DFT results

GGA-PBEsol predicts that La3Ni10H17 in P-31m has an atomic volume of 8.6 Å3/atom.
GGA-PBE predicts that lead thorium chloride (PbThCl6) in R-3, rhombohedral has an atomic volume of 34.9 Å3/atom.
r²SCAN gives WOCl2 in I41/amd an atomic volume of 23.5 Å3/atom.
GGA-PBE gives Gd6Mg2Zn in I4/mmm an atomic volume of 29.0 Å3/atom.
GGA-PBE gives Li2NiBN in P4/nmm, tetragonal an atomic volume of 8.9 Å3/atom.
r²SCAN+U predicts that rubidium potassium chromium oxide (Rb2KCrO4) in P21, monoclinic has an atomic volume of 19.1 Å3/atom.
HSE gives NaSbF6 in P312, trigonal an atomic volume of 15.5 Å3/atom. As measured, NaSbF6 (Fm-3m) has a volume of 17.13 Å³/atom (diffraction).
r²SCANh predicts that CuBS2 in Pna21 has an atomic volume of 14.1 Å3/atom.
GGA-PBE predicts that cesium gallium selenide (CsGaSe2) in C2/c, monoclinic has an atomic volume of 36.8 Å3/atom.
r²SCAN+D4 predicts that Bi(HSeO3)(SeO3) in Cmc21, orthorhombic has an atomic volume of 16.7 Å3/atom.
GGA-PBE gives lithium yttrium telluride (LiYTe2) in Fm-3m, cubic an atomic volume of 26.8 Å3/atom.
GGA-PBE predicts that strontium iridium phosphide (SrIrP) in P213, cubic has an atomic volume of 21.6 Å3/atom.
GGA-PBE gives iron sulfide (FeS4) in P21/c, monoclinic an atomic volume of 21.7 Å3/atom.
r²SCAN+D4 gives B2S3Cl2 in P21 an atomic volume of 25.1 Å3/atom.
GGA-PBE predicts that BaCuScS3 in Cmcm has an atomic volume of 21.6 Å3/atom.
GGA-PBE gives Hg in P6/mmm, hexagonal (no spin) an atomic volume of 29.6 Å3/atom. In the lab, Hg (P21/c) shows a volume of 45.13 Å³/atom (diffraction).